Computed values

AgBa2Sb in Fm-3m, no. 225
functional: HSE06@PBE
calculated band-gap energy: 0.53 eV

CuF4Na2 in P2_1/c, no. 14, +0.75% biaxial strain parallel to (100)
functional: GGA-PBEsol
remark: doubtful
directional harmonic mean hole mass ⟨1/mh*⟩⁻¹: 7.779 m0

AlN4Sc3 in Cmmm, no. 65
functional: DFT-LDA
remark: without LO-TO splitting
ω_max(Γ): 709 cm^-1

HfS8W3 in P-6m2, no. 187, -1% biaxial strain parallel to (0001)
functional: GFN1-xTB (tight binding)
atomic volume: 17.8 Å3/atom

L12 NbRu3 in Pm-3m, at 5 GPa
functional: GGA-PBE
electronic DOS in a window of about ±0.2 eV centered on the Fermi energy: 1.058 states/eV per atom
mean carrier speed at the Fermi energy: 5.121 10⁵ m/s

BrNaPSc in R3m, no. 160
functional: r2SCAN meta-GGA
atomic volume: 23.3 Å3/atom

KIr4O8 in I4/m, -3% biaxial strain in the (001) plane, other dimensions held
functional: GGA-PBE
remark: doubtful
ΔE vs. the undeformed cell: 17.62 meV atom⁻¹

Hg4SeTe3 in R3m, no. 160, +1% [0001] uniaxial strain, lateral dimensions fixed
functional: HSE06 hybrid DFT
calculated band-gap energy: 0.00 eV

CrGeTe3, freestanding sheet, ε_biax = +2% in plane
functional: MACE-MPA-0 (machine-learned potential)
ΔE vs. the undeformed cell: 6.641 meV atom⁻¹
avg. in-plane σ2D (tension > 0): 1.219 N/m

AlGa2InO6 in R3, no. 146
functional: MACE-MPA-0 (machine-learned potential)
remark: without LO-TO splitting
ω_max(Γ): 644 cm^-1

O5TaV in P2_1/m, no. 11, uniaxial [100] strain of -3%
functional: HSEsol
calculated minimum direct band gap: 3.122 eV

CrInO4Sr in I4mm, no. 107
functional: GGA-PBEsol
remark: not the ground state
magnetic moment: 0.41 μ_B/atom

C4GeSi4Sn in P3m1, no. 156
functional: GGA-PBE
a: 3.293 Å
c-axis length: 14.22 Å
density: 4.373 g/cm^3
average nearest-neighbor distance: 1.970 Å

CaFe4Sb12 in Im-3
functional: GGA-PBE
largest atomic spin magnetic moment: 0.610 μB

SSeV, freestanding sheet, fixed MoSSe cell
functional: GGA-PBEsol
magnetic moment: 0.28 μ_B/atom

GeSi in P3m1, no. 156, pressurized to 1 GPa
functional: GGA-PBE
remark: without LO-TO splitting
ω_max(Γ): 471 cm^-1
measured: Si0.5Ge0.5 (diamond-type random alloy, Fd-3m): highest zone-centre phonon = 490 cm⁻¹ (film, 300 K, Raman scattering)

Cd2STe in P-4m2, no. 115
functional: GGA-PBEsol
density: 5.446 g/cm^3
average nearest-neighbor distance: 2.622 Å
a: 4.369 Å
c-axis length: 6.141 Å
average first-shell bond length around the Cd site: 2.570 Å

PbSrZr2O6 in R3m, on the lattice of PbCaZr2O6
functional: GGA-PBEsol
average nearest-neighbor distance: 2.129 Å
average Sr-site bond length (3 nearest neighbors): 2.603 Å

CrLiO4Pd2 in Pmmn, no. 59
functional: r2SCAN meta-GGA
magnetic moment: 0.38 μ_B/atom

H2NaO3PTe in Cm, no. 8
functional: GGA-PBEsol
density: 3.198 g/cm^3
average nearest-neighbor distance: 1.527 Å
a: 6.372 Å
length of lattice vector b: 6.461 Å
c-axis length: 6.544 Å
β (conventional cell): 116.8 deg

PdSb2 in Pa-3
functional: GGA-PBE
electronic DOS in a window of about ±0.4 eV centered on the Fermi energy: 0.377 states/eV per atom

SiC in Imm2
functional: GGA-PBE
atomic volume: 11.0 Å3/atom
measured: SiC (R3m): volume = 10.34 Å³/atom (diffraction)

LaO3Sc in P3m1, no. 156
functional: GW (G0W0@PBE)
calculated minimum direct band gap: 5.487 eV
measured: LaO3Sc (Pnma): band gap = 6.0 eV (onset of optical conductivity)

SiTi in Cmmm, no. 65, uniaxial [001] strain of -2%
functional: PET-OMAD-S (machine-learned potential)
lowest zone-center optical phonon frequency (negative if imaginary): 191.5 cm^-1

Ga2AlAs3 in P-4m2, P-4m2 order with 44% unlike pairs
functional: GGA-PBEsol
atomic volume: 23.0 Å3/atom

MoSe2, sheet
functional: GGA-PBEsol
E_vac − E_VBM: 5.36 eV

InN8Sc4Y3 in Pm, no. 6, pressurized to 6 GPa
functional: MACE-MPA-0 (machine-learned potential)
atomic volume: 12.5 Å3/atom

In2HfZrSi2 in P-3m1
functional: PW91
electronic DOS in a window of about ±0.2 eV centered on the Fermi energy: 0.736 states/eV per atom

MoSe4Sn in P2_1/m, no. 11
functional: PBE+D3(BJ)
shortest Sn–neighbor distance in the first coordination shell: 2.660 Å
distance from Sn to its farthest first-shell neighbor: 2.679 Å

GaInPSb in Pmm2, no. 25
functional: GGA-PBEsol
bulk elastic modulus: 58 GPa

PbSSeZn in P3m1, no. 156, uniaxial [1-100] strain of +1.5%
functional: PBE+D3(BJ)
calculated minimum direct band gap: 0.310 eV

BiCu6In in Pmm2, no. 25, +2.4% biaxial strain parallel to (001)
functional: PET-OMat-S (machine-learned potential)
atomic volume: 15.5 Å3/atom